{"compound": "GaAs", "measured": "band gap 1.42 eV (zincblende, 300 K, spectroscopic ellipsometry)", "method": "GW (G₀W₀@PBE)", "calculated bandgap [eV]": 1.21}
{"compound": "PbK2ClF6", "space_group": "Fm-3m", "method": "PET-MAD-S 1.6 (machine-learned potential)", "formation energy [eV atom⁻¹]": -2.07}